DFT results

Task: estimate the r²SCAN result for hexagonal MgO (magnesium oxide) (space group P6$_3$/m, No. 176).
Answer: volume 14.2 Å³/atom
When MgO (Fm-3m) is measured, the volume is 9.34 Å³/atom (diffraction).